Simulation summary

EAM (force field) gives CuAl2-type NiTa2 (I4/mcm) ((100) biaxial strain, ε = -1%) a volume of 15 Å³ per atom. In the lab, unstrained NiTa2 (I4/mcm) shows a volume of 15.55 Å³/atom (diffraction).

DFT (r2SCAN) predicts that C4CrHfSi2 (P3m1) has a largest spin moment on one atom of 1.941 μB.